DFT results

When monoclinic CaN$_{2}$Cl$_{2}$ (#12) (under biaxial strain of +0.8% in the (001) plane) is calculated with r2SCAN+rVV10, the computed smallest valence-to-conduction band gap at the same k-point is 6.243 eV.
We ran r2SCAN+D4 on Te2O3F2 (P-1) (+2% biaxial strain in the (001) plane, other dimensions held) and found that its computed smallest valence-to-conduction band gap at the same k-point is 4.024 eV.
We ran DFT (r2SCAN) on Al2SiO5 (Cmcm) (on the lattice of Al2TiO5) and found that its computed smallest valence-to-conduction band gap at the same k-point is 5.385 eV. Experimentally, unstrained Al2SiO5 (Pnma) has a band gap of 9.1 eV (single crystal, XPS valence edge plus core-level electron energy loss onset).
We ran DD-RSH-CAM on Cs4OCl2 (I4/mmm) and found that its computed smallest valence-to-conduction band gap at the same k-point is 3.608 eV.
When rhombohedral lithium tantalum oxide Li$_{7}$TaO$_{6}$ (#146) (under biaxial strain of -0.75% in the (11-20) plane) is calculated with DFT (PBEsol), the computed smallest valence-to-conduction band gap at the same k-point is 4.728 eV.
When rhombohedral InGa$_{4}$P$_{2}$As$_{3}$ (#160) (under biaxial strain of +2.4% in the (0001) plane) is calculated with hybrid DFT (HSE06), the computed smallest valence-to-conduction band gap at the same k-point is 1.042 eV, the E$_{strained}$ − E$_{unstrained}$ is 13.24 meV/atom and the average in-plane stress (σ$_{xx}$ + σ$_{yy}$)/2 (tensile > 0) is 3.695 GPa.
We ran MN12-SX on β-Si3N4 (P63/m) and found that its computed smallest valence-to-conduction band gap at the same k-point is 5.970 eV. Measurements on Si3N4 (γ, spinel, Fd-3m) find a band gap of 5.05 eV (direct).
When cubic calcium titanium fluoride CaTiF$_{6}$ (#225) (-1% strain applied along the [110] axis) is calculated with Hartree-Fock, the computed smallest valence-to-conduction band gap at the same k-point is 18.07 eV.
We ran MN12-SX on orthorhombic calcium cadmium oxide Ca$_{2}$CdO$_{3}$ (#71) and found that its computed smallest valence-to-conduction band gap at the same k-point is 4.207 eV.
When tetragonal Al$_{4}$P$_{3}$As (#121) (uniaxially strained by +2.4% along [001], zero transverse strain) is calculated with DD-r2SCANH, the computed smallest valence-to-conduction band gap at the same k-point is 2.493 eV.
We ran DFT (PBEsol) on tetragonal gallium niobium oxide GaNbO$_{4}$ (#82) and found that its computed smallest valence-to-conduction band gap at the same k-point is 5.123 eV.
We ran HISS on Mg2Cd4S3Se3 (Cm) and found that its computed smallest valence-to-conduction band gap at the same k-point is 1.887 eV.
We ran hybrid DFT (HSE06) on cubic aluminum nitride AlN (#216) and found that its computed smallest valence-to-conduction band gap at the same k-point is 5.576 eV. Experimentally, AlN (F-43m) has a smallest direct gap of 5.93 eV (film, spectroscopic ellipsometry).
We ran DFT (r2SCAN) on rhombohedral sodium gold selenide Na$_{3}$AuSe$_{2}$ (#167) and found that its computed smallest valence-to-conduction band gap at the same k-point is 2.988 eV.
When tetragonal francium tin chloride Fr$_{2}$SnCl$_{4}$ (#139) is calculated with DFT (PBEsol), the computed smallest valence-to-conduction band gap at the same k-point is 1.323 eV.
When rhombohedral scandium indium aluminum nitride Sc$_{2}$InAl$_{2}$N$_{5}$ (#166) is calculated with hybrid DFT (HSE06), the computed smallest valence-to-conduction band gap at the same k-point is 2.861 eV.